{"compound": "ZrNb5Mo10", "space_group": "Imma", "system": "middle pair", "method": "PET-OMat-S (machine-learned potential)", "pair binding energy (negative = bound) [eV]": -0.009}
{"compound": "Ni2Co2Fe", "space_group": "#107", "system": "Au_Ni center (next to 4 Fe and 8 Ni), 10% Au doping", "method": "mBEEF", "DOS near EF (about ±0.4 eV) [states/eV per atom]": 0.799, "degree of spin polarisation around EF [%]": -64.27, "net spin magnetic moment per cell [μ_B]": 38.39, "maximum local spin moment [μ_B]": 2.890}
{"compound": "VMnCsCl6", "space_group": "#149", "system": "(11-20) surface, d_slab = 12.6 Å", "method": "DFT (r2SCAN)", "maximum local spin moment [μ_B]": 4.551}
{"compound": "MoVGe4", "space_group": "#65", "method": "DFT (r2SCAN)", "V/N [Å3/atom]": 14.8}
{"compound": "V2PtS6", "system": "atomically thin sheet", "method": "optB86b-vdW", "WF [eV]": 5.66}
{"compound": "PtCaP", "space_group": "#26", "system": "neutral Vac_P center (site 2 of 2), 24-atom simulation cell", "method": "DFT (r2SCAN)", "mean radial shift ⟨Δr⟩ of the defect's first neighbours (negative if inward) [angstrom]": -0.015, "maximum change in position of a host atom [angstrom]": 0.147}
{"compound": "ordered MoSe1.5Te0.5", "space_group": "#160", "system": "neutral Vac_Te center, 24-atom simulation cell", "method": "M06-2X", "theoretical largest gap near EF [eV]": 3.098, "theoretical highest occupied to lowest unoccupied eigenvalue gap [eV]": 3.098, "experimental value": "MoSe1.5Te0.5 (alloy, P63/mmc): optical gap = 1.42 eV (1 layer, photoluminescence peak)"}
{"compound": "Pt2YGe", "space_group": "#194", "system": "(11-20) surface, d_slab = 10.8 Å", "method": "DFT-PBEsol", "WF [eV]": 4.11}
{"compound": "ZnSiO3", "space_group": "R3c", "method": "DFT (LDA)", "reciprocal of the direction-averaged inverse hole effective mass [m0]": 1.971}
{"compound": "ordered Hg0.2Zn0.8S0.2Te0.8", "space_group": "#160", "method": "PET-OMat-S (machine-learned potential)", "elastic stiffness coefficient c44 [GPa]": 16.56, "Hill-averaged Poisson ratio": 0.310, "longitudinal sound velocity vl (polycrystalline) [km/s]": 3.431, "vt (polycrystal) [km/s]": 1.800, "Debye temperature from elastic constants [K]": 195.0}
{"compound": "Ag2BaSiSe2Te2", "space_group": "#42", "system": "(110) surface, d_slab = 14.5 Å", "method": "DFT-PBEsol", "electron affinity χ [eV]": 4.06}
{"compound": "SrCu2O2", "space_group": "Fddd", "system": "Se substituting for Cu, 1 in 12", "method": "DFT (r2SCAN)", "remark": "doubtful: two programs disagree under PBEsol", "lattice parameter c [angstrom]": 9.736, "volume change per atom [%]": 3.133}
{"compound": "In3Pd2", "space_group": "#164", "system": "Mn_Pd center, 1/12 substitution", "method": "hybrid DFT (HSE06)", "net spin magnetic moment per cell [μ_B]": 4.297, "maximum local spin moment [μ_B]": 4.420}
{"compound": "GeSi2C2Sn", "space_group": "P63mc", "method": "DFT (LDA)", "DOS near EF (about ±0.4 eV) [states/eV per atom]": 0.144}
{"compound": "Ti3Sb", "space_group": "#221", "system": "(111) surface, d_slab = 7.1 Å", "method": "DFT (r2SCAN)", "mean nearest-neighbor separation [angstrom]": 2.842, "distance between the top and bottom atomic planes of the slab [angstrom]": 5.217, "shortest interatomic distance [angstrom]": 2.819}
{"compound": "AgRaPoF", "space_group": "#129", "system": "(100) surface, d_slab = 4.7 Å", "method": "hybrid DFT (HSE06)", "E_vac − E_VBM [eV]": 4.03}
{"compound": "BeZn3Se4", "space_group": "I-42m", "system": "(100) surface, 8.3 Å film", "method": "hybrid DFT (HSE06)", "theoretical minimum vertical band gap [eV]": 1.919}
{"compound": "Bi2Rh2Sr", "space_group": "#11", "method": "rev-vdW-DF2", "DOS near EF (about ±0.2 eV) [states/eV per atom]": 0.640}
{"compound": "ZnGd2O4", "space_group": "#12", "system": "Al_Zn center, 1/4 substitution", "method": "DFT-PBEsol", "lattice parameter a [angstrom]": 13.27, "cell parameter along the b axis [angstrom]": 3.659, "lattice parameter c [angstrom]": 9.593, "mean dopant-site bond length (CN = 2) [angstrom]": 1.759, "volume change per atom [%]": 0.196}
{"compound": "Ag2CO3", "space_group": "#174", "method": "hybrid DFT (HSE06)", "theoretical largest gap near EF [eV]": 1.880, "theoretical highest occupied to lowest unoccupied eigenvalue gap [eV]": 1.880, "experimental value": "Ag2CO3 (monoclinic, P21/m): band gap = 2.5 eV"}
{"compound": "SnZrSSe3", "space_group": "#31", "system": "atomically thin sheet, number of layers: 1", "method": "TASK", "electron affinity χ [eV]": 5.84}
{"compound": "Ta2Nb5", "space_group": "R-3m", "system": "(0001) surface, 6.6 Å film", "method": "DFT-PBEsol", "surface energy γ [J/m^2]": 2.96}
{"compound": "GaCu2Ni3", "space_group": "#65", "system": "(010) surface, d_slab = 10.9 Å", "method": "r2SCAN+rVV10", "surface energy γ [J/m^2]": 2.55}
{"compound": "AgCNS", "space_group": "#58", "system": "Cd_Ag center, 1/8 substitution", "method": "DFT (r2SCAN)", "energy of substitution [eV]": 0.76}
{"compound": "Co3RhLa2As4", "space_group": "#21", "system": "Si_As center (site 1 of 3), 1/12 substitution", "method": "DFT (r2SCAN)", "energy of substitution [eV]": 0.35}
{"compound": "RhYMg", "space_group": "#189", "system": "(10-10) surface, d_slab = 18.8 Å", "method": "r2SCAN+SOC", "remark": "doubtful: it includes the strain energy of another functional's geometry", "surface energy γ [J/m^2]": 1.22}
{"compound": "SrSeO3", "space_group": "P21/m", "system": "(100) surface, 12.6 Å film", "method": "hybrid DFT (HSE06)", "remark": "doubtful: it includes the strain energy of another functional's geometry", "surface energy γ [J/m^2]": 0.58}
{"compound": "SnCaSr", "space_group": "#216", "system": "(110) surface, d_slab = 10.9 Å", "method": "DFT (r2SCAN)", "electron affinity χ [eV]": 2.60}
{"compound": "Ga5Ni", "space_group": "#140", "system": "Pt_Ni center, 1/4 substitution", "method": "PET-OMat-S (machine-learned potential)", "energy of substitution [eV]": -0.79}
{"compound": "SnTi2O6", "space_group": "#162", "system": "(10-10) surface, d_slab = 13.0 Å", "method": "DFT (LDA)", "remark": "doubtful: it includes the strain energy of another functional's geometry", "surface energy γ [J/m^2]": 2.07}
{"compound": "MgPd4Zn3", "space_group": "P4/mmm", "method": "hybrid DFT (HSE06)", "ΔHf [eV atom⁻¹]": -0.77}
{"compound": "OsTaSb", "space_group": "#216", "method": "hybrid DFT (HSE06)", "theoretical minimum vertical band gap [eV]": 2.354}